First-principles data

We ran PBE on Ca₂MnNbO₆ (P4/mmm) and found that its cell volume per atom is 12 Å3/atom.
When Cu3Au-type Pt₃Zn is calculated with PBEsol, the cell volume per atom is 15 Å3/atom. As measured, it has a volume of 14.75 Å³/atom (diffraction).
We ran PBEsol on CuBiOTe (P4/nmm) (+2% (100) biaxial strain) and found that its cell volume per atom is 19 Å3/atom.
When TiO2 (P3121) is calculated with r2SCAN+D3(BJ)-ATM, the average ε∞ is 3.380, the zero-frequency electronic refractive index (directional average) is 1.839 and the birefringence (ne − no) is 0.033. Experiment gives TiO2 (phase not stated) a refractive index of 2.9 (at 488 nm, 298 K). Experiment gives TiO2 (rutile, P42/mnm) an electronic permittivity of 7.37 (weighted mean over directions) and a size of the birefringence of 0.29 (at 589 nm, uniaxial positive).
When TaNiSi (F-43m) is calculated with PBEsol, the near-Fermi-level density of states (DOS, window half-width ≈ 0.2 eV) is 0.702 states/eV per atom and the Fermi velocity averaged over the Fermi surface is 3.946 10⁵ m/s.
When LiGaCl4 (C2/m) is calculated with PBE+D3(BJ), the average of the 6 shortest interatomic distances from the Li site is 2.506 Å.
We ran PBEsol on ZrMoN₂ (P-3m1) and found that its near-Fermi-level density of states (DOS, window half-width ≈ 0.2 eV) is 0.306 states/eV per atom and its Fermi velocity averaged over the Fermi surface is 3.606 10⁵ m/s.
When antiperovskite Co₃InN is calculated with PBEsol, the magnetic moment is 0.5 μB per atom.
When ZrTi3Si4 (Cc) (+1.5% biaxial strain in the (001) plane) is calculated with PET-MAD-S 1.6 (machine-learned potential), the cell volume per atom is 16 Å3/atom.
We ran GW (G0W0 from PBE) on NbFeSb (F-43m) and found that its calculated energy band gap is 0.3 eV. Experimentally, NbFeSb (F-43m) has a band gap of 0.51 eV (at an unstated temperature, from high-temperature transport measurements).
When α-Al is calculated with EAM (force field), the cell volume per atom is 17 Å3/atom. Measurements on it find a volume of 16.41 Å³/atom (diffraction).
When TaNbO5 (P21/m) is calculated with PBE, the conduction-band effective mass is 0.57 m₀.
When SnSeTe (P6₃mc) is calculated with rev-vdW-DF2, the crystal density is 6.384 g/cm³, the ⟨dNN⟩ is 2.953 Å, the cell parameter a is 4.028 Å, the c lattice constant is 12.04 Å and the average of the 6 shortest interatomic distances from the Sn site is 2.976 Å.
When Zr₄AlN₃ (P6₃/mmc) is calculated with PBEsol, the near-Fermi-level density of states (DOS, window half-width ≈ 0.4 eV) is 0.256 states/eV per atom.
When Sr3SiS (P3m1) (at 4 GPa) is calculated with WC, the calculated energy band gap is 0.5 eV.
We ran LDA on a freestanding sheet of MoTe₂ (uniaxial strain of -2% in the sheet plane, transverse to the shortest primitive vector) and found that its work function is 4.8 eV.
We ran rev-vdW-DF2 on ScHfCo₄ (F-43m) (remark: doubtful: it includes the strain energy of another functional's geometry) and found that its enthalpy of formation is -0.4 eV/atom.
When B2 TiAu is calculated with MACE-MPA-0 (machine-learned potential), the cell volume per atom is 17 Å3/atom. Experimentally, it has a volume of 17.23 Å³/atom (diffraction).
We ran PBE on Y₂O₃ (P6/mmm) and found that its calculated direct gap Eg,dir is 2.205 eV. Experiment gives Y2O3 (Ia-3) a band gap of 5.6 eV (approximate value).
We ran MACE-MPA-0 (machine-learned potential) on GaAlO₃ (Cm) (under 3 GPa) and found that its cell volume per atom is 10 Å3/atom.
When CaCu₃Pt₄O₁₂ (Im-3) is calculated with PBE, the crystal density is 9.104 g/cm³, the ⟨dNN⟩ is 1.994 Å, the cell parameter a is 7.599 Å and the average of the 6 shortest interatomic distances from the Pt site is 2.049 Å. When it is measured, a = 7.489 Å (diffraction).
When Ru₃VO₆ (R3) is calculated with PBEsol (remark: doubtful), the near-Fermi-level density of states (DOS, window half-width ≈ 0.2 eV) is 0.642 states/eV per atom.
When W₂MoGe₃Si₃ (I4mm) is calculated with revTPSS, the calculated energy band gap is 0.0 eV.
When ordered GaP₀.₇₅Sb₀.₂₅ (Cm) is calculated with PBEsol, the calculated direct gap Eg,dir is 0.281 eV.